First-principles data

Pb4CdS2Se3 (R-3m, no. 166) was studied in PET-OMat-S (machine-learned potential), where its shear modulus (Hill average) equals 18.61 GPa, its Young's modulus (Hill average) equals 49.58 GPa, its elastic constant C11 equals 69.58 GPa, its elastic constant C12 equals 38.80 GPa, its elastic constant C13 equals 38.53 GPa and its elastic constant C33 equals 71.66 GPa. Within MACE-MPA-0 (machine-learned potential), YCoNiAs2 (P4/nmm, no. 129) is found to have an elastic constant C44 of 53.51 GPa, a Poisson's ratio (Hill average) of 0.334, a longitudinal speed of sound in a polycrystal of 5.077 km/s, a transverse speed of sound in a polycrystal of 2.533 km/s and an elastic Debye temperature of 336.6 K. Within HSE06, delafossite CuInO2 (R-3m) (+1.12% shear strain between [0001] and [11-20]) is found to have a mean electron mass of 0.46 m_e. Sc10Bi5Sb3Te2 (Amm2, no. 38) was studied in PBEsol, where its volume equals 25 Å³/atom. Be3Zn3SeTe5 (P3m1) was studied in LDA (remark: doubtful: it includes the strain energy of another functional's geometry), where its energy of formation equals -0.4 eV/atom. Within PBEsol, Sc2CoPb (P4/mmm, no. 123) (remark: doubtful) is found to have a density of states within about 0.2 eV of the Fermi level of 0.648 states/eV per atom and a largest spin moment on one atom of 0.640 μB. AgSn (R-3m, no. 166) was studied in PBEsol+D3(BJ) (remark: doubtful: it includes the strain energy of another functional's geometry), where its energy of formation equals 0.0 eV/atom. Within vdW-DF2, BaAl2HfO6 (R-3, no. 148) is found to have an energy of formation of -3.4 eV/atom. Pd2Cu3Au3 (P2/m, no. 10) was studied in WC+SOC, where its density of states within about 0.2 eV of the Fermi level equals 0.441 states/eV per atom. Within rigid-ion Morse (force field), ScFeO3 (R-3c, no. 167) is found to have a volume of 11 Å³/atom. Within HSE06+D3(BJ), C10H2I2O2S2 (P21/c) (at 3 GPa) is found to have a calculated smallest direct gap of 1.143 eV and a hole mass (harmonic mean over directions) of 0.954 m_e. Within r²SCAN, TaPt6Pb (P4/mmm, no. 123) is found to have an energy of formation of -0.4 eV/atom. HgZn5S5Se (P3m1) (-1.6% uniaxial strain along [0001]) was studied in r²SCAN, where its median energy of the optical transitions equals 6.354 eV, its energy relative to the unstrained cell equals 2.146 meV/atom and its uniaxial stress, positive in tension equals -1.807 GPa. HgInTeI (P3m1, no. 156) (under biaxial strain of -0.8% in the (0001) plane) was studied in SCAN, where its calculated band gap equals 1.2 eV. Within r²SCAN, Nb5Mo4Fe (P4/mmm) is found to have a density of states within about 0.2 eV of the Fermi level of 0.698 states/eV per atom, a spin polarisation near the Fermi level of 9.21 % and a largest spin moment on one atom of 2.165 μB. Within PBEsol, VNi (P4/mmm) (+0.5% uniaxial strain along [001]) is found to have a density of states within about 0.2 eV of the Fermi level of 0.910 states/eV per atom, a mean Fermi velocity of 3.693 10⁵ m/s, an energy relative to the unstrained cell of 0.184 meV/atom and a uniaxial stress, positive in tension of 1.377 GPa. CrFeIr2 (Pmmm) (+3% biaxial strain in the (001) plane) was studied in LDA, where its volume equals 13 Å³/atom. In6AlSb7 (R3m, no. 160) (-0.75% strain applied along the [1-100] axis) was studied in SevenNet-0 (machine-learned potential), where its volume equals 35 Å³/atom. Within HSE06, SiGe4 (R-3m) is found to have a calculated smallest direct gap of 0.956 eV. Measurements on Si0.2Ge0.8 (hexagonal (lonsdaleite, 2H) random alloy, P63/mmc) find a band gap of 0.57 eV (nanostructure, 4 K, photoluminescence). Within r²SCAN, Cd4Hf3SnO12 (P-1, no. 2) (+3% strain applied along the [001] axis) is found to have an onset of strong absorption (10 per μm) of 4.114 eV, a reflectance at 589 nm of 13.77 %, a refractive index at 589 nm of 2.180, an extinction coefficient at 589 nm of 0.000, a refractive index at 193 nm of 2.541 and an extinction coefficient at 193 nm of 1.097. CaTaNbCo3 (I4/mmm, no. 139) was studied in PBEsol, where its bulk modulus equals 129 GPa. Within PBEsol, Pb2Sc2O5 (P4/mmm) is found to have a calculated band gap of 0.8 eV. Within r²SCAN, RhCo3Ag3Au (P-4m2, no. 115) (remark: doubtful: it relaxed to a cell whose proportions differ from the given one's by over 8%) is found to have a volume of 15 Å³/atom. BaSiN2O8 (C2/m) was studied in SevenNet-0 (machine-learned potential), where its shear modulus (Hill average) equals 49.06 GPa, its Young's modulus (Hill average) equals 122.0 GPa, its Poisson's ratio (Hill average) equals 0.243, its longitudinal speed of sound in a polycrystal equals 6.110 km/s, its transverse speed of sound in a polycrystal equals 3.558 km/s and its elastic Debye temperature equals 521.0 K.